First-principles data

PBE+U gives orthorhombic Mn3O4F2 (Pnnm) a V/N of 11.1 Å³/atom.

DFT (PBEsol) predicts that hexagonal Zr3Al3C5 (P63/mmc) (ε_biax = -1.2% in the (11-20) plane) has a V/N of 11.8 Å³/atom.

r2SCAN+D4 predicts that rhombohedral Sb2S3 (R-3m) (ε_biax = -0.75% in the (0001) plane) has a V/N of 24.2 Å³/atom. Experimentally, unstrained Sb2S3 (Pnma) has a volume of 24.33 Å³/atom (225 K, diffraction).

PET-OMat-S (machine-learned potential) predicts that hexagonal Co6TiSiGe5 (P6mm) (external pressure of 15 GPa) has a V/N of 11.9 Å³/atom.